Simulation summary

A neutral Cu vacancy (next to 8 Al) in IrCu5Al6 (Pmmm) (24-atom cell) was studied in DFT (LDA), where its DOS near E_F (about ±0.4 eV) equals 0.244 states/eV per atom.
Within DFT (r2SCAN), Va_Au[0] in orthorhombic AuSn (Cmcm, No. 63) (under -1.5% of biaxial strain in the (11-20) plane, 32-atom cell, Sn-rich) (remark: doubtful: it includes the strain energy of another functional's geometry) is found to have a formation energy of 0.00 eV.
Within hybrid DFT (HSE06), a 2D slab of rhombohedral BiInSe2Te (R3m, No. 160) (3 layers) is found to have a computed direct band gap of 0.723 eV.
Within DFT (PBEsol), the (11-20) surface of AlBAs2 (R3m) (7.4 Å film) is found to have an electron affinity (EA) of 4.49 eV.
Within DFT (r2SCAN), orthorhombic platinum silicide is found to have a V/N of 15.1 Å3/atom. When PtSi (Pnma) is measured, the volume is 14.95 Å³/atom (diffraction).
Within DFT (PBEsol), rhombohedral AsGaInSb (R3m, No. 160) is found to have a computed gap between the highest occupied and lowest unoccupied levels of 0.000 eV.
A sheet of orthorhombic GeS (Pnma) (2 layers) was studied in DFT (LDA), where its ionization potential equals 5.12 eV. In experiments on GeS (orthorhombic (GeS-type, Pnma)), the ionisation energy is 5.7 eV (photoemission).
Va_As[0] (site 2 of 3) in monoclinic As3Ga5P2 (Cm, No. 8) (30-atom cell) was studied in DFT (LDA) (remark: doubtful), where its computed largest E_g near the Fermi energy equals 0.281 eV. Experiment gives undoped GaAs0.6P0.4 (alloy, F-43m) a band gap of 1.91 eV (300 K).
Si_Ga in tetragonal AlGaP2 (P-4m2, No. 115) (1 in 8) was studied in DFT (r2SCAN) (remark: doubtful), where its substitution energy E_sub equals 1.66 eV.
The (11-20) surface of trigonal C2GeSi3 (P3m1, No. 156) (9.8 Å film) was studied in DFT (LDA) (remark: doubtful: it includes the strain energy of another functional's geometry), where its specific surface energy equals 0.97 J m-2.
Within DFT (PBEsol), the (001) surface of tetragonal Pd4Se (P-421c, No. 114) (8.5 Å film) is found to have an electron work function of 4.85 eV.
Within RPBE, orthorhombic AsNbPTa (Imm2, No. 44) is found to have a DOS near E_F (about ±0.2 eV) of 0.153 states/eV per atom and an average Fermi velocity of 3.284 10⁵ m/s.
I_Cl in tetragonal BaClK3Se2 (P4/mmm, No. 123) (1 in 4) was studied in PET-MAD-S 1.6 (machine-learned potential), where its substitution energy E_sub equals 1.07 eV.
A 2D slab of MoSSe2TeW was studied in DFT (PBE), where its E_mix (reference: WMoS3Te and WMoSe3Te sheets of the same type) equals 7.141 meV/atom.
A neutral Sn vacancy in SnGe4Si (C2) (24-atom cell) was studied in DFT (PBEsol), where its mean radial shift ⟨Δr⟩ of the defect's first neighbours (negative if inward) equals -0.165 Å and its maximum host-atom displacement equals 0.619 Å.
The (11-20) surface of hexagonal AlCu (P-6m2, No. 187) (12.4 Å film) was studied in vdW-DF-cx (remark: doubtful: it includes the strain energy of another functional's geometry), where its specific surface energy equals 1.56 J m-2.